Simulation summary

* marcasite-type RuTe2 (Pnnm): WC volume 22.5 Å³ per atom; vs experiment: volume 22.66 Å³/atom (diffraction)
* Co₄GeSi (Imma, orthorhombic): r2SCAN meta-GGA volume 11.7 Å³ per atom
* La₄Na₂OS₁₁Ta₂ (P1, triclinic): PET-OMat-S (machine-learned potential) volume 23.0 Å³ per atom
* Cd₃Mg₃Se₂Te₄ (P3m1, trigonal), +0.5% (0001) biaxial strain: MACE-MPA-0 (machine-learned potential) volume 33.4 Å³ per atom
* IrSi₂Y₂ (P4/mbm, tetragonal): r2SCAN meta-GGA volume 18.9 Å³ per atom
* K3Na3H4F2 (Cm): r2SCAN meta-GGA volume 17.4 Å³ per atom
* fcc Y (Fm-3m): DFT-LDA volume 29.3 Å³ per atom; vs experiment: Y (P63/mmc): volume 33.01 Å³/atom (diffraction)
* NbRbSe₃ (Cmc2₁, orthorhombic), +2% (001) biaxial strain: HSE06 hybrid DFT volume 31.2 Å³ per atom
* AuZr₄ (I4/mmm, tetragonal): BLYP volume 22.8 Å³ per atom
* BiCdInMg (Pmmm, orthorhombic), [001] axis strained uniaxially by -0.8%: vdW-DF-C09 volume 25.1 Å³ per atom
* Ag₂Br₆PbSn (Cm, monoclinic): GGA-PBEsol volume 34.9 Å³ per atom
* SnSi2Ge3 (P3m1), -1.5% biaxial strain in the (0001) plane: PET-OMat-S (machine-learned potential) volume 23.9 Å³ per atom
* In₂Se₄Sr (I422, tetragonal): r2SCAN meta-GGA volume 29.7 Å³ per atom
* GeINaO₆ (P312, trigonal), -3% (0001) biaxial strain: DFT-LDA volume 12.0 Å³ per atom
* BaPbNb2O6 (Fm-3m), at 7.5 GPa: PET-OMat-S (machine-learned potential) volume 13.5 Å³ per atom
* BaBeCaSb₂ (Cmc2₁, orthorhombic), at 0.5 gigapascals: GGA-PBEsol volume 28.6 Å³ per atom
* InGa3AlAs5 (R3m): HSE06 hybrid DFT volume 24.0 Å³ per atom
* LaY3GePTe2 (Pm): GGA-PBEsol volume 26.9 Å³ per atom
* antiperovskite InNSc₃ (Pm-3m, cubic): HSE06 hybrid DFT volume 17.6 Å³ per atom; vs experiment: volume 17.60 Å³/atom (diffraction)
* AlIn3AsBi3 (Pmm2): N12 volume 34.0 Å³ per atom
* In2Al2N3As (Pmm2): r2SCAN meta-GGA volume 15.3 Å³ per atom
* Cu (Fm-3m), +1% uniaxial strain along [110]: GFN1-xTB (tight binding) volume 14.0 Å³ per atom; vs experiment: unstrained Cu (Fm-3m): volume 11.58 Å³/atom (diffraction)
* PtS₅SeSn₂ (P3m1, trigonal): MACE-MPA-0+D3(BJ) (machine-learned potential) volume 21.7 Å³ per atom
* AgCl₆KSn (P312, trigonal): rSCAN volume 29.6 Å³ per atom